Task: estimate the r²SCAN result for sodium zinc orthosilicate [Pc].
Answer: band-gap shift per unit pressure 46.5 meV/GPa, calculated volume deformation potential of the band gap a$_{V}$ -3.88 eV, calculated dE_g^dir/d ln V -4.85 eV and bulk modulus 83.3 GPa

Q: What does r2SCAN+U give for Mn2 O11 P3 [P$\bar{1}$]?
A: The electron band mass is 3.00 mₑ.

Task: estimate the r2SCAN+rVV10 result for Ac1 Te2 Tl1 [R$\bar{3}$m].
Answer: E$_{hull}$ 23 meV per atom, crystal binding energy relative to isolated atoms 4.13 eV atom⁻¹, ρ 7.18 g/cm3 and formation energy with SOC -1.287 eV atom⁻¹

Q: What does r²SCAN give for Mn1 Mo5 Rh6 [Cmmm]?
A: The average QTAIM atomic volume of Mo is 13.5 Å³, the average QTAIM atomic volume of Mn is 10.7 Å³ and the average QTAIM atomic volume of Rh is 15.8 Å³.

Experimentally, Ni1 Sc1 Si1 (Pnma) has a volume of 14.81 Å³/atom (diffraction).
Q: What does r²SCAN give for Ni1 Sc1 Si1 [Pnma]?
A: The cell volume per atom is 14.7 Å3/atom.

Q: What does r2SCAN+rVV10 give for C$_{13}$H$_{17}$ClN$_{4}$O$_{4}$ [P2$_{1}$]?
A: The conduction-band effective mass 11° off the bc-plane normal is 4.6 mₑ and the electron effective mass at 11° from the c axis is 11 mₑ.

Task: estimate the r²SCAN result for Ni1 Si2 Sr2 [C2/m].
Answer: unscreened Drude plasma energy 3.31 eV, unscreened plasma energy (minimum over polarisation directions) 1.73 eV, lowest plasmon frequency 12.77 eV, solar energy absorption of an opaque layer 53 %, visible light transmittance of a 10 nm film 42 % and hyperbolic window width 0.00 eV

Task: estimate the r²SCAN result for Ni1 Pt4 Si3 Sr2 [P$\bar{4}$m2].
Answer: 3d orbital population per Ni atom (occupied states) 8.9, Ni 3d-band center vs. E$_{F}$ (occupied states) -1.61 eV, 5d orbital population per Pt atom (occupied states) 9.1, Pt 5d-band center vs. E$_{F}$ (occupied states) -4.02 eV, 3p orbital population per Si atom (occupied states) 3.0 and Si 3p-band center vs. E$_{F}$ (occupied states) -3.90 eV

Q: What does r2SCAN+U+rVV10 give for Br6 Rb1 Sn1 V1 [P312]?
A: The heat of formation is -1.17 eV atom⁻¹.

Q: What does r2SCAN+rVV10 give for C$_{35}$H$_{24}$N$_{2}$O$_{14}$Rh$_{2}$ [P$\bar{1}$]?
A: The elastic shear modulus is 6.1 GPa, the elastic modulus (E) is 15.8 GPa, the ν is 0.30, the ρ is 1.79 g/cm3, the bulk modulus is 11.8 GPa and the elastic anisotropy index Aᵁ is 5.3.

Task: estimate the r²SCAN result for Ca1 Pt3 Si1 [I4mm].
Answer: Bader partial charge averaged over Ca sites 1.46 e, Bader partial charge averaged over Pt sites -1.07 e and Bader partial charge averaged over Si sites 1.73 e

Task: estimate the r²SCAN result for Pd1 Sc1 Y2 [P4/mmm].
Answer: m(Y) 0.16 μ_B and m(Sc) 0.80 μ_B

Q: What does r²SCAN give for Ac1 F8 Li2 Pu1 [I$\bar{4}$]?
A: The heat of formation is -3.92 eV atom⁻¹.

Q: What does r2SCAN+rVV10 give for SrSn2P2 [R-3m]?
A: The L* value is 72, the redness (a*) is 0.00, the CIELAB yellow-blue coordinate b* is -6 and the CIELAB chroma C* is 6.

Q: What does r²SCAN give for Fe1 In1 Pd6 [P4/mmm]?
A: The absorptive part of the interband relative permittivity at 0.5 eV is 52, the absorptive part of the interband relative permittivity at 0.75 eV is 61, the absorptive part of the interband relative permittivity at 1 eV is 44, the absorptive part of the interband relative permittivity at 1.25 eV is 38, the absorptive part of the interband relative permittivity at 1.5 eV is 36 and the absorptive part of the interband relative permittivity at 2 eV is 25.

Q: What does r²SCAN give for C1 S1 Sc1 Zr1 [P6$_{3}$mc]?
A: The reflectivity for light of wavelength 450 nm is 45 %, the reflectivity for light of wavelength 550 nm is 38 %, the reflectivity for light of wavelength 633 nm is 34 % and the reflectivity for light of wavelength 650 nm is 34 %.